{"compound": "MgAl2HfO6", "space_group": "Imm2", "system": "Bi substituting for Mg, 1 in 4", "method": "WC", "net spin moment of the cell [μB]": 1, "largest spin moment on one atom [μB]": 0.085}
{"compound": "ordered InSe0.5S0.5", "space_group": "P6_3mc, hexagonal", "system": "nanosheet, 1L nanosheet", "method": "r²SCAN+D3(BJ)", "remark": "doubtful", "ionization potential [eV]": 6.40}
{"compound": "NbWSe4 (niobium tungsten selenide)", "space_group": "Cm, monoclinic", "system": "nanosheet, 2L", "method": "PBE+D3(BJ)", "work function [eV]": 5.40}
{"compound": "WMoS2Se2", "space_group": "Cm", "system": "sheet, 3 layers", "method": "PET-OMAD-S+D3(BJ) (machine-learned potential)", "cleavage energy [J/m²]": 0.92}
{"compound": "TlBiS2 (thallium bismuth sulfide)", "space_group": "R-3m, rhombohedral", "system": "neutral Va(S) center, periodic cell with 28 atoms", "method": "revPBE", "calculated widest gap near the Fermi level [eV]": 0.644, "calculated gap between filled and empty levels [eV]": 0.644, "measured": "undoped TlBiS2 (R-3m): band gap 0.4 eV"}
{"compound": "CaMg2WO6", "space_group": "P21/c", "method": "r²SCAN", "mean distance from Ca to its 6 nearest neighbours [Å]": 2.366, "mean distance from Mg to its 6 nearest neighbours [Å]": 2.190}
{"compound": "HfSiC2", "space_group": "R3m, rhombohedral", "system": "(11-20) surface, thickness t = 9.8 Å", "method": "GGA-PBEsol", "ionization potential [eV]": 3.78}
{"compound": "PtNiSi2", "space_group": "Pmc21", "method": "SevenNet-0 (machine-learned potential)", "volume [Å³ per atom]": 13.7}
{"compound": "zinc-blende BP", "space_group": "F-43m", "system": "(110) surface, 16.1 Å film", "method": "rSCAN", "electron affinity [eV]": 5.13}
{"compound": "SnGeSi", "space_group": "P3m1, trigonal", "system": "(11-20) surface, H-terminated 6.2 Å slab", "method": "r²SCAN+rVV10", "ionization potential [eV]": 4.79}
{"compound": "CdI2-type TiTe2", "method": "rev-vdW-DF2", "volume [Å³ per atom]": 26.7, "measured": "volume 26.76 Å³/atom (diffraction)"}
{"compound": "RhPtPb4", "space_group": "Cmme", "method": "PET-OMAD-S (machine-learned potential)", "volume [Å³ per atom]": 22.4}
{"compound": "intermetallic FeCoPtNi", "space_group": "Pmmm, orthorhombic", "method": "GGA-PBE", "density of states within about 0.4 eV of the Fermi level [states/eV per atom]": 0.769, "spin polarisation near the Fermi level [%]": -44.60, "largest spin moment on one atom [μB]": 2.923}
{"compound": "ordered Cd0.25Hg0.25Zn0.5S", "space_group": "Cm, monoclinic", "system": "(010) surface, thickness t = 7.9 Å", "method": "GGA-PBEsol", "surface energy [J/m²]": 0.31}
{"compound": "chalcopyrite CuGaSe2", "space_group": "I-42d", "system": "(110) surface, 4.0 Å film", "method": "PW91", "remark": "doubtful: it includes the strain energy of another functional's geometry", "surface energy [J/m²]": 0.31}
{"compound": "TaNbAl6", "space_group": "C2/m", "system": "neutral Nb-on-Al antisite (next to 8 Al, 3 Nb and 1 Ta), 24-atom cell, from the pure elements", "method": "GGA-PBEsol", "formation energy [eV]": 1.80}
{"compound": "ThAl4C4 (thorium aluminum carbide)", "space_group": "I4/m, tetragonal", "system": "neutral Th(Al) center, periodic cell with 27 atoms", "method": "GGA-PBEsol", "density of states within about 0.4 eV of the Fermi level [states/eV per atom]": 0.124}
{"compound": "LiF", "space_group": "Fm-3m", "system": "(110) surface, 10.1 Å film", "method": "PBE+D3(BJ)", "electron affinity [eV]": 1.09, "measured": "LiF (Fm-3m): electron affinity 1 eV (nanostructure, 15 nm nanocrystalline film on Si(001), not epitaxial, (e)"}
{"compound": "VTiO4 (vanadium titanium oxide)", "space_group": "Cmmm, orthorhombic", "system": "(100) surface, thickness t = 9.8 Å", "method": "GGA-PBE", "work function [eV]": 5.96}
{"compound": "AsP3", "space_group": "Cm, monoclinic", "method": "LDA", "remark": "doubtful: it includes the strain energy of another functional's geometry", "energy of mixing from P and As in the Cmce structure [meV/atom]": 29.34}
{"compound": "ordered Mg0.5Zn0.5GeO2", "space_group": "Cmmm, orthorhombic", "method": "RPBE", "calculated band gap [eV]": 0.00}
{"compound": "tetragonal AgInSe2", "method": "r²SCAN", "volume [Å³ per atom]": 28.1, "measured": "volume 27.27 Å³/atom (diffraction)"}
{"compound": "intermetallic Li2AuCd", "space_group": "Fm-3m, cubic", "method": "r²SCAN+D4", "density of states within about 0.4 eV of the Fermi level [states/eV per atom]": 0.281}
{"compound": "intermetallic MoRu4", "space_group": "P-6m2, hexagonal", "system": "Co(Ru) center (site 3 of 5), doped with 12.5% cobalt", "method": "GGA-PBEsol", "lattice constant a [Å]": 2.701, "lattice constant c [Å]": 21.31, "mean distance from the doped site to its 12 nearest neighbours [Å]": 2.617, "change in volume per atom [%]": -1.824}